Crystal & Space group & Case & Functional & Remark & Result & experiment \\
\hline
Bi2SbSe3 & P-3m1 & - & r2SCAN+rVV10 & - & bulk modulus 35 GPa & - \\
ordered Mg0.8Cd0.2Se & P3m1 & - & PBEsol-1/2 & - & band gap in PBEsol-1/2 2.97 eV & - \\
Nb4WSi3 & I4/mcm & - & DFT (r2SCAN) & - & formation energy -0.63 eV/atom & - \\
Ba3Mg4Sn4 & Immm & - & DFT (r2SCAN) & - & shear modulus 31 GPa; Young's modulus 73 GPa & - \\
CaGaN & P4/nmm & - & DFT (PBEsol) & - & net magnetic moment 0.00 μB/atom & - \\
α-NaVO3 & - & - & DFT (r2SCAN) & - & volume 13.8 Å³/atom & NaVO3 (Cc): volume = 13.74 Å³/atom (diffraction) \\
ZnXe7I8F56 & C2/m & (100) surface & r2SCAN+rVV10 & - & surface energy 0.22 J/m2 & - \\
Ba2CdAs2 & Cmc2_1 & (150) surface & r2SCAN+rVV10 & - & surface energy 0.74 J/m2 & - \\
Sn3Te4 & R-3m & - & r2SCAN+rVV10 & - & density 6.44 g/cm³; energy above competing phases -1 meV/atom; cohesive energy 3.17 eV/atom; states at Fermi level 0.56 per eV per atom & - \\
Hf3Se & Cmcm & (112) surface & DFT (r2SCAN) & - & surface energy 1.64 J/m2 & - \\
Ga5As3Te3 & Pmm2 & - & r2SCAN+rVV10 & - & density 5.53 g/cm³; energy above competing phases 17 meV/atom; cohesive energy 3.29 eV/atom & - \\
Ag2HgGeTe4 & I-4 & - & hybrid DFT (HSE06) & - & calculated least direct gap 0.51 eV & - \\
RbNaSe2O7 & P-1 & - & DFT (r2SCAN) & - & hole self-trapping energy 1.018 eV; depth of the self-trapped hole's level 2.48 eV & - \\
Nb2B3 & Cmcm & (170) surface & DFT (r2SCAN) & - & work function 4.44 eV & - \\
In2BiAs & I-42d & (001) surface & RPBE & relaxed again to a volume 10% larger than its try's & adsorption energy of OH by RPBE 0.56 eV & - \\
RbSc3S4 & P6_3/mmc & - & r2SCAN+rVV10 & - & density 3.52 g/cm³; energy above competing phases 11 meV/atom; cohesive energy 5.31 eV/atom; states at Fermi level 0.44 per eV per atom & - \\